Calculated properties

cubic HfO2 (Fm-3m) | PET-OMat-S (machine-learned potential) | polycrystalline longitudinal sound velocity 6.126 km s⁻¹ | S-wave velocity of the polycrystalline material 3.293 km s⁻¹ | Debye temperature (elastic) 494.2 K; vs expt.: HfO2 (P21/c): Debye temperature = 484 K (polycrystal, from elastic constants, from sonic-resonance elastic moduli)
CoMn7 (Fm-3m) | SevenNet-0 (machine-learned potential) (remark: not the ground state) | polycrystalline longitudinal sound velocity 6.268 km s⁻¹ | S-wave velocity of the polycrystalline material 2.520 km s⁻¹ | Debye temperature (elastic) 383.7 K
Pd3Ga (Pm-3m) | PET-MAD-S 1.6 (machine-learned potential) | polycrystalline longitudinal sound velocity 4.532 km s⁻¹ | S-wave velocity of the polycrystalline material 2.132 km s⁻¹ | Debye temperature (elastic) 292.0 K
Cu3Au-type Pd<sub>3</sub>Sn | r2SCAN | polycrystalline longitudinal sound velocity 4.714 km s⁻¹ | S-wave velocity of the polycrystalline material 2.346 km s⁻¹ | Debye temperature (elastic) 310.5 K
LiNbRhAl (F-43m) | PBEsol | polycrystalline longitudinal sound velocity 6.471 km s⁻¹ | S-wave velocity of the polycrystalline material 3.656 km s⁻¹ | Debye temperature (elastic) 500.7 K
double perovskite Cs2NaScCl6 (Fm-3m) | PET-OMat-S (machine-learned potential) | polycrystalline longitudinal sound velocity 3.305 km s⁻¹ | S-wave velocity of the polycrystalline material 1.891 km s⁻¹ | Debye temperature (elastic) 200.5 K
BSe (Fm-3m) | rev-vdW-DF2 | polycrystalline longitudinal sound velocity 6.278 km s⁻¹ | S-wave velocity of the polycrystalline material 3.784 km s⁻¹ | Debye temperature (elastic) 528.8 K
LuFeZn<sub>4</sub> (F-43m) | PET-OMat-S (machine-learned potential) | polycrystalline longitudinal sound velocity 4.208 km s⁻¹ | S-wave velocity of the polycrystalline material 2.367 km s⁻¹ | Debye temperature (elastic) 314.6 K
TiWMn4 (F-43m) | SevenNet-l3i5 (machine-learned potential) | polycrystalline longitudinal sound velocity 5.188 km s⁻¹ | S-wave velocity of the polycrystalline material 2.183 km s⁻¹ | Debye temperature (elastic) 317.6 K
rock-salt ScP (Fm-3m) | MACE-MPA-0 (machine-learned potential) | polycrystalline longitudinal sound velocity 7.649 km s⁻¹ | S-wave velocity of the polycrystalline material 4.657 km s⁻¹ | Debye temperature (elastic) 576.6 K
double perovskite Sr<sub>2</sub>CoNbO<sub>6</sub> (Fm-3m) | PET-MAD-S 1.6 (machine-learned potential) | polycrystalline longitudinal sound velocity 7.436 km s⁻¹ | S-wave velocity of the polycrystalline material 4.389 km s⁻¹ | Debye temperature (elastic) 638.1 K
In<sub>2</sub>Al<sub>2</sub>P<sub>3</sub>Sb (Cm) | PBEsol | polycrystalline longitudinal sound velocity 5.157 km s⁻¹ | S-wave velocity of the polycrystalline material 2.825 km s⁻¹ | Debye temperature (elastic) 322.3 K
Ni (Fm-3m) | MACE-MPA-0 (machine-learned potential) | polycrystalline longitudinal sound velocity 6.195 km s⁻¹ | S-wave velocity of the polycrystalline material 3.261 km s⁻¹ | Debye temperature (elastic) 489.3 K; vs expt.: longitudinal speed of sound = 5814 m/s (293 K, unmagnetised, hard), transverse speed of sound = 3.13 km/s (polycrystal), Debye temperature = 450 K (calorimetric, low-temperature limit)
TaRuFeTl (F-43m) | HISS | polycrystalline longitudinal sound velocity 5.188 km s⁻¹ | S-wave velocity of the polycrystalline material 2.889 km s⁻¹ | Debye temperature (elastic) 386.4 K
Cr<sub>6</sub>SnPb (Pm-3) | MACE-MPA-0 (machine-learned potential) | polycrystalline longitudinal sound velocity 4.366 km s⁻¹ | S-wave velocity of the polycrystalline material 1.594 km s⁻¹ | Debye temperature (elastic) 222.0 K
B<sub>3</sub>AlNP<sub>3</sub> (Amm2) | r2SCAN | polycrystalline longitudinal sound velocity 10.88 km s⁻¹ | S-wave velocity of the polycrystalline material 6.827 km s⁻¹ | Debye temperature (elastic) 984.2 K